Calculated properties

[r2SCAN+rVV10] triclinic C3N4 (carbon nitride) [P1]: net magnetic moment μ = 0.00 μ_B/atom
[r2SCAN+U] monoclinic V2O3F [Pc]: V/N = 9.6 Å³/atom
[r2SCAN meta-GGA] monoclinic YFe3CoB4 [P2_1/m]: rigidity modulus = 101 GPa, Young's modulus (Y) = 258 GPa
[r2SCAN meta-GGA] hexagonal LiVB4 [P6/mmm]: V/N = 8.4 Å³/atom
[r2SCAN meta-GGA] W3MoS4I4 [R3m]: ρ = 7.47 g/cm3, energy above the convex hull of competing phases = 70 meV per atom, cohesive energy = 4.43 eV atom⁻¹
[r2SCAN meta-GGA] rhombohedral NaScSe2 [R-3m]: E_form = -1.84 eV atom⁻¹
[a test of r2SCAN's magnetic order (no splitting calculated)] FeMo3S4 [P-1]: mean altermagnetic spin-splitting energy calculated with the HSE06 hybrid functional = 0.000 eV
[GGA-PBE] LaSeCl [P-62m]: ρ = 5.51 g/cm3, cohesive energy = 4.97 eV atom⁻¹
[r2SCAN meta-GGA] hexagonal Y3Zr7Si8 [P-62m]: V/N = 19.8 Å³/atom
[r2SCAN meta-GGA] cubic VFeRu2 [Fm-3m]: ρ = 9.67 g/cm3, cohesive energy = 5.70 eV atom⁻¹, Fermi-level density of states = 0.286 per eV per atom
[HSE06 hybrid DFT] α-PbO2-type germanium dioxide: calculated E_gap = 4.07 eV; vs expt.: GeO2 (rutile, P42/mnm): band gap 4.6 eV (single crystal, spectroscopic ellipsometry)
[HSE06 hybrid DFT] trigonal Li2SiF6 (lithium hexafluorosilicate) [P-31m]: calculated minimum direct band gap = 11.16 eV, ρ = 3.13 g/cm3, energy above the convex hull of competing phases = 40 meV per atom; vs expt.: Li2SiF6 (hexagonal, P321): density 2.8 g/cm³
[r2SCAN+rVV10] orthorhombic Na2Ni3Se4 [Fddd]: net magnetic moment μ = 0.00 μ_B/atom
[r2SCAN+U] Rb2MnVCl6 [Fm-3m]: net magnetic moment μ = 0.80 μ_B/atom
[r2SCAN meta-GGA] cubic MgNbF6: ρ = 3.09 g/cm3, cohesive energy = 5.15 eV atom⁻¹
[r2SCAN+rVV10] monoclinic W2O2Te3Se4Cl8 [Cc]: E_form = -0.91 eV atom⁻¹
[r2SCAN meta-GGA] orthorhombic U2Fe3Si5 [Ibam]: ρ = 8.69 g/cm3, energy above the convex hull of competing phases = -14 meV per atom, cohesive energy = 5.25 eV atom⁻¹, Fermi-level density of states = 0.65 per eV per atom
[GGA-PBE] orthorhombic Rb2CuVS4 [Fddd]: E_form = -1.04 eV atom⁻¹
[r2SCAN+rVV10] monoclinic In2TeS [Pm]: rigidity modulus = 11 GPa, Young's modulus (Y) = 28 GPa
[a test of r2SCAN+U's magnetic order (no splitting calculated)] tetragonal CaFeO2 [I4_1/amd]: mean altermagnetic spin-splitting energy calculated with the HSE06 hybrid functional = 0.000 eV
[r2SCAN+U] Ba2CoSiO6 [P21]: V/N = 16.5 Å³/atom
[r2SCAN+U] monoclinic KCuCr2O8 [C2/m]: ρ = 3.22 g/cm3
[r2SCAN+U] orthorhombic Ni3HF5 [Pmn2_1]: site magnetic moment (max.) = 1.67 μ_B, magnetization = 0.00 T, energy by which FM order is favored over the best competing order = -60 meV per magnetic atom
[r2SCAN+U+rVV10] monoclinic CaCrF5 [C2/c]: site magnetic moment (max.) = 2.37 μ_B, magnetization = 0.00 T, energy by which FM order is favored over the best competing order = -2 meV per magnetic atom